Computed values

When Co3GeIrSi3 (R3) is calculated with PBEsol, the cell volume per atom is 12 Å^3/atom.
We ran PBEsol on ordered Ga0.5Al0.5N (P3m1) (-1% uniaxial strain along [0001]) and found that its cell volume per atom is 11 Å^3/atom.
We ran PBEsol on pyrite-type palladium disulfide (Pa-3) and found that its density of states N(E) averaged over approximately EF ± 0.4 eV is 0.555 states/eV per atom.
When CoNiGe4 (R-3m) (+1% uniaxial strain along [0001], other dimensions held) is calculated with PBE, the density of states N(E) averaged over approximately EF ± 0.2 eV is 0.332 states/eV per atom.
When CMoSiW (Pmm2) is calculated with LDA, the density of states N(E) averaged over approximately EF ± 0.2 eV is 0.457 states/eV per atom and the mean Fermi speed is 4.062 10⁵ m/s.
When S4SnW (P3m1) (on the lattice of WSnSe4) is calculated with rVV10, the density of states N(E) averaged over approximately EF ± 0.2 eV is 0.362 states/eV per atom.
When unstrained SiC (P63mc) is measured, the volume is 10.34 Å³/atom (diffraction). When 2H-SiC (P63mc) (-0.5% uniaxial strain along [0001]) is calculated with non-SCC DFTB (tight binding), the cell volume per atom is 11 Å^3/atom.
We ran WC on a sheet of MoReS2Se2 (+4.5% uniaxial strain in its plane, at right angles to a shortest lattice vector, other dimensions held) and found that its density of states N(E) averaged over approximately EF ± 0.2 eV is 0.517 states/eV per atom.
We ran r2SCAN on Hg4SeTe3 (P-4m2) and found that its ΔEf is -0.2 eV per atom.
We ran PBE on N5Nb3Ti2 (R-3m) (+1% biaxial strain in the (11-20) plane) and found that its density of states N(E) averaged over approximately EF ± 0.2 eV is 0.470 states/eV per atom, its strain energy is 3.426 meV atom⁻¹ and its mean in-plane stress σ∥ (positive = tensile) is 5.126 GPa.
When AlGa2PSb2 (P3m1) (+1.5% biaxial strain in the (0001) plane) is calculated with PBEsol, the cell volume per atom is 27 Å^3/atom.
When AsBiGePb (R3m) is calculated with LDA, the density of states N(E) averaged over approximately EF ± 0.2 eV is 0.327 states/eV per atom and the mean Fermi speed is 10.50 10⁵ m/s.
When HfGeZrTiO8 (I-4) (+1.6% biaxial strain in the (001) plane) is calculated with r2SCAN, the strain along the (001) plane normal is -1.170 %.
When CdGeIn2O6 (P-6m2) (on the lattice of CuIn2GeO6) is calculated with r2SCAN, the density of states N(E) averaged over approximately EF ± 0.2 eV is 0.064 states/eV per atom.
Measurements on BN (F-43m) find a static permittivity of 7.1 (cubic, 300 K, IR reflectivity). When boron nitride (F-43m) is calculated with PBE+D4, the total (electronic + ionic) dielectric constant is 7.
In experiments on NiAl (Pm-3m), the bulk modulus is 166 GPa. When nickel monoaluminide (R-3m) (started as CuPt type) is calculated with MEAM (force field), the incompressibility is 137 GPa.
Experiment gives unstrained LaAlO3 (pseudocubic, R-3c) a static permittivity of 24. When rhombohedral lanthanum aluminate (+3% biaxial strain in the (11-20) plane) is calculated with PBEsol, the total (electronic + ionic) dielectric constant is 33.
When spinel cadmium aluminate (+0.8% uniaxial strain along [001]) is calculated with GLLB-SC, the average electron effective mass is 0.37 m₀.
We ran PBE+D3(BJ) on HgSeSnTe (Pmm2) (+1.5% uniaxial strain along [010]) and found that its cell volume per atom is 28 Å^3/atom.
When potassium chromite (C2/m) is calculated with RPBE (remark: doubtful), the hole effective mass (harmonic mean over directions) is 2.964 m₀.
When ordered MnSe0.5Te0.5 (P2/m) is calculated with r2SCAN, the net magnetization is 0.0 μB/atom.
We ran GFN1-xTB (tight binding) on zincblende Sn0.5Si0.5 (-4.5% biaxial strain in the (111) plane, other dimensions held) and found that its strain energy is 53.53 meV atom⁻¹ and its mean in-plane stress σ∥ (positive = tensile) is -7.768 GPa.
When NiO3Sc (P4mm) (at 6 GPa) is calculated with r2SCAN, the density of states N(E) averaged over approximately EF ± 0.2 eV is 0.260 states/eV per atom.
When AlGaIn2N4 (Cm) is calculated with r2SCAN, the computed smallest valence-to-conduction band gap at the same k-point is 1.101 eV.
Measurements on unstrained BaTiO3 (tetragonal, P4mm) find a smallest direct gap of 3.13 eV (single crystal, 298 K, from k^2 extrapolation, optical absorption edge). When hexagonal barium titanate (+1% uniaxial strain along [1-100]) is calculated with HSE06+D3(BJ)-ATM, the computed smallest valence-to-conduction band gap at the same k-point is 3.238 eV.
We ran MACE-MPA-0 (machine-learned potential) on Co2Ga9K (P6/mmm) and found that its incompressibility is 58 GPa.
Experiment gives Li3Sb (P63/mmc) a volume of 19.88 Å³/atom (diffraction). When hexagonal lithium antimonide (P63/mmc) is calculated with PBEsol, the cell volume per atom is 19 Å^3/atom.
When willemite-II silicon nitride is calculated with PET-OMAD-S (machine-learned potential), the relative energy E_rel (reference: P63/m structure) is 80.62 meV atom⁻¹.
We ran r2SCAN+D3(BJ) on F2HP (P212121) and found that its longest H bond length in the first coordination shell is 1.409 Å.
When CNTiW (R3m) is calculated with PW91, the lowest optical phonon frequency at Γ (imaginary shown as negative) is 167.6 cm-1.
We ran PET-OMat-S (machine-learned potential) on ordered Mg0.25Hg0.75 (Pm-3m) and found that its cell volume per atom is 23 Å^3/atom.
We ran PBEsol on δ-Al3Pd2 (P-3m1) (-3% biaxial strain in the (11-20) plane) and found that its density of states N(E) averaged over approximately EF ± 0.2 eV is 0.235 states/eV per atom and its mean in-plane stress σ∥ (positive = tensile) is -9.324 GPa.